La2NbO5 [C2/m]; r²SCAN; E_f -3.29 eV per atom
CsNa2YBi2 [Pmc21]; r²SCAN; E_f -0.69 eV per atom
Sr6Nb4O15 [C2/c]; r²SCAN; E_f -3.11 eV per atom
SrSiN2 [Cmce]; SCAN; E_f -1.39 eV per atom
LaTh4N5 [I4/m]; r²SCAN; E_f -1.71 eV per atom
L12 Ni3Sn [Pm-3m]; r²SCAN; E_f -0.13 eV per atom [experiment: Ni3Sn (P63/mmc): formation enthalpy -93.8 kJ/mol]
antiperovskite La3AlC; SCAN; E_f -0.27 eV per atom
La3Hf4N4 [P-3m1]; r²SCAN; E_f -1.29 eV per atom
InVTe3 [P21/m]; r2SCAN+rVV10; E_f -0.48 eV per atom
Cd3BeTe4 [I-42m]; HSE; E_f -0.55 eV per atom
tetragonal dimanganese boride [I4/mcm]; r²SCAN; E_f -0.27 eV per atom [experiment: formation enthalpy -91.6 kJ/mol (tetragonal, 298 K)]
MnVO3 [P-1]; r2SCAN+U; E_f -2.33 eV per atom